* trigonal LiMg2 in P-3m1, +2.25% strain along [11-20], no Poisson relaxation: MEAM (force field) uniaxial stress (+ tensile, − compressive) 0.988 GPa
* hexagonal Mn3Fe3Sn2 in P-6m2, +1% (0001) biaxial strain: SevenNet-l3i5 (machine-learned potential) strain energy per atom 2.184 meV/atom, average of the two in-plane principal stresses (tension taken as positive) 2.458 GPa
* cubic Pb2SnTiO6 in Fm-3m: MACE-MPA-0 (machine-learned potential) lowest zone-center optical phonon frequency (negative if imaginary) -142.5 cm⁻¹
* CdCl2-type cobalt(II) chloride in R-3m, +0.8% uniaxial strain parallel to [11-20]: rVV10 largest local magnetic moment (spin contribution) 2.505 Bohr magnetons, strain energy per atom 0.225 meV/atom, uniaxial stress (+ tensile, − compressive) 0.427 GPa [experiment: unstrained CoCl2 (rhombohedral, R-3m): ordered moment = 3 μB (for Co, neutron diffraction)]
* orthorhombic AgCuAl2 in Pmm2: PBE+D4 average volume per atom 14.7 Å3/atom
* tetragonal K2NiF4 (potassium tetrafluoronickelate) in I4/mmm: DFT-LDA largest local magnetic moment (spin contribution) 1.453 Bohr magnetons [experiment: ordered moment = 2 μB (K2NiF4 type, for Ni)]
* orthorhombic NbVN2 in Pmm2, -0.8% (001) biaxial strain: r²SCAN average volume per atom 9.6 Å3/atom
* monoclinic NbWTi2O8 in P2/m, -2% (010) biaxial strain: PET-OMAD-S (machine-learned potential) strain energy per atom 10.47 meV/atom, average of the two in-plane principal stresses (tension taken as positive) -7.907 GPa
* Cd8SSeTe6 in Pmm2: PET-OMAD-S (machine-learned potential) lowest zone-center optical phonon frequency (negative if imaginary) 19.58 cm⁻¹
* orthorhombic ScTaIn2As2 in F222: PET-OMAD-S (machine-learned potential) bulk elastic modulus 108 GPa
* PtS2 (platinum(IV) sulfide), sheet: GGA-PBE lowest zone-center optical phonon frequency (negative if imaginary) 287.6 cm⁻¹
* cubic LaAlO3 in Pm-3m, +1.5% biaxial strain in the (001) plane: DFT-LDA average volume per atom 10.7 Å3/atom [experiment: unstrained LaAlO3 (Pm-3m): volume = 11.08 Å³/atom (diffraction)]
* YScAl2O6 in P-3m1: MACE-MPA-0 (machine-learned potential) stiffness matrix element C44 136.4 GPa, Poisson's ratio (Hill) 0.287, longitudinal wave speed cL in a polycrystal 8.315 km/s, speed of sound (shear waves, polycrystal) 4.541 km/s, elastic Debye temperature θD 671.7 K
* hexagonal HfNbCN in P-6m2: GGA-PBE E_f -0.90 eV/atom
* orthorhombic YSc2In2N5 in Immm: MACE-MPA-0+D3(BJ) (machine-learned potential) lowest zone-center optical phonon frequency (negative if imaginary) 99.05 cm⁻¹
* Nd2S3 in P-3m1: GGA-PBEsol net magnetization 1.20 μB/atom